Calculated properties

1. CuAl2-type dimanganese boride: AM05 volume 8.5 Å³ per atom; vs measured: volume = 9.29 Å³/atom (diffraction)
2. LuMnO3 (lutetium manganite) (space group P6_3cm): hybrid DFT (HSE06) isotropic shear modulus 83.6 GPa, isotropic Young's modulus 216 GPa, isotropic Poisson's ratio 0.295, elastic constant C11 244 GPa, elastic constant C12 122 GPa, elastic constant C13 131 GPa
3. PdAg2O2 (space group Immm), based on the r2SCAN crystal structure: B3LYP calculated band gap 1.53 eV
4. double perovskite NbInCa2O6: r²SCAN0 formation energy -2.93 eV per atom
5. Fe3Si (triiron silicide) (space group Fm-3m): BEEF-vdW bulk modulus 203 GPa
6. tetragonal ADA (ADA): RPBE lattice constant a 7.591 Å, lattice constant c 8.890 Å; vs measured: a = 7.694, c = 7.718 Å (tetragonal, paraelectric)
7. Nb4GaS8 (space group F-43m): optB86b-vdW lattice constant a 9.987 Å; vs measured: a = 9.987 Å (50 K, diffraction)
8. tetragonal Pb2CsBr5: HSE06+D3 formation energy -1.28 eV per atom
9. RhAs3 (space group Im-3): HSEsol lattice constant a 8.391 Å; vs measured: a = 8.443 Å
10. rock-salt niobium(IV) carbide (space group Fm-3m): r²SCANh magnetic moment 0.00 μB per atom
11. InSmBa2Se5 (space group Cmc2_1): r²SCAN+D4 volume 30.4 Å³ per atom; vs measured: volume = 29.67 Å³/atom (153 K, diffraction)
12. spinel cadmium chromium sulfide (space group Fd-3m): PBE+U spin moment of Cr 2.95 μB; vs measured: ordered moment = 3 μB (normal cubic spinel, single crystal, for Cr, 2 K, SQUID magnetometry)
13. FeSi-type chromium monosilicide: rev-vdW-DF2 lattice constant a 4.579 Å; vs measured: a = 4.62 Å (B20 (FeSi type))
14. B19 PtMo: SCAN lattice constant a 4.452 Å, lattice constant b 2.709 Å, lattice constant c 4.926 Å; vs measured: a = 4.475, b = 2.729, c = 4.914 Å (on the paper's own axes)
15. Mo2S3 (space group P21/m): PBE0 formation energy -0.77 eV per atom; vs measured: formation enthalpy = -406.7 kJ/mol (monoclinic, 298 K)
16. SnF4 (tin tetrafluoride) (space group I4/mmm): vdW-DF3-opt2 volume 13.3 Å³ per atom; vs measured: volume = 13.01 Å³/atom (diffraction)